Calculated properties

Compound  Space group  measured  Method  Volume [Å³/atom]
PSbO4  #65  -  LDA  10.8
CrN  #139  CrN (Fm-3m): volume = 8.92 Å³/atom (diffraction)  PET-OMat-S (machine-learned potential)  8.8